{"compound": "Hf2S3Se3Sn", "space_group": "Cm, #8", "system": "ultrathin sheet, 2 layers", "method": "PBE0@PBE", "VBM depth below vacuum [eV]": 6.74}
{"compound": "rutile titanium dioxide", "system": "(001) surface plane, 4.4 Å film", "method": "PBEsol", "VBM depth below vacuum [eV]": 5.39, "measured": "ionisation energy 7.57 eV (single crystal, (001) face, UPS work function plus XPS valence-band edge)"}
{"compound": "Cl6Li2Re", "space_group": "R-3, #148", "system": "ultrathin sheet, 1 layer", "method": "PBE+D3(BJ)", "VBM depth below vacuum [eV]": 6.53}
{"compound": "HfO4Sn", "space_group": "Cmmm, #65", "system": "(010) surface plane, 13.7 Å film", "method": "PBE", "VBM depth below vacuum [eV]": 7.29}
{"compound": "hexagonal zinc selenide", "system": "(10-10) surface plane, 13.8 Å film", "method": "PBEsol", "VBM depth below vacuum [eV]": 5.65, "measured": "ZnSe (F-43m): ionisation energy 6.7 eV (approximate)"}
{"compound": "cobalt(II) chloride", "system": "V(Co)^0 in a sheet, 36-atom cell", "method": "PBE", "VBM depth below vacuum [eV]": 6.57}
{"compound": "BrHOPb", "space_group": "Pnma, #62", "system": "(100) surface plane, 7.3 Å film", "method": "PBEsol", "VBM depth below vacuum [eV]": 6.50}
{"compound": "tin dioxide", "system": "(001)-oriented film, about 8 Å thick, with V for the outermost Sn", "method": "HSE06", "VBM depth below vacuum [eV]": 7.45}
{"compound": "Bi2SSeTe", "space_group": "R3m, #160", "system": "ultrathin sheet, 1 layer", "method": "PBE+D3", "remark": "doubtful", "VBM depth below vacuum [eV]": 5.87}
{"compound": "MgS3SeZn3", "space_group": "R3m, #160", "system": "(11-20) surface plane, 9.9 Å film", "method": "PBE", "VBM depth below vacuum [eV]": 5.90}
{"compound": "GeP3Si2", "system": "ultrathin sheet", "method": "PBEsol+D3", "remark": "doubtful: the result may have an error that comes from the set-up or the analysis", "VBM depth below vacuum [eV]": 5.66}
{"compound": "antimony(III) oxide", "space_group": "Pccn, #56", "system": "(001) surface plane, 5.4 Å film", "method": "PBEsol", "VBM depth below vacuum [eV]": 6.06}
{"compound": "Sb3ScTe6", "system": "ultrathin sheet", "method": "PBE", "VBM depth below vacuum [eV]": 5.18}
{"compound": "wolframite-type manganese molybdate", "space_group": "P2/c, #13", "system": "(001) surface plane, 5.0 Å film", "method": "PBE", "remark": "not the ground state", "VBM depth below vacuum [eV]": 5.85}
{"compound": "AlGaInN3", "space_group": "P3m1, #156", "system": "(11-20) surface plane, 6.6 Å film", "method": "LDA", "VBM depth below vacuum [eV]": 5.76}
{"compound": "germanium selenide", "system": "ultrathin sheet", "method": "PBE", "VBM depth below vacuum [eV]": 4.57}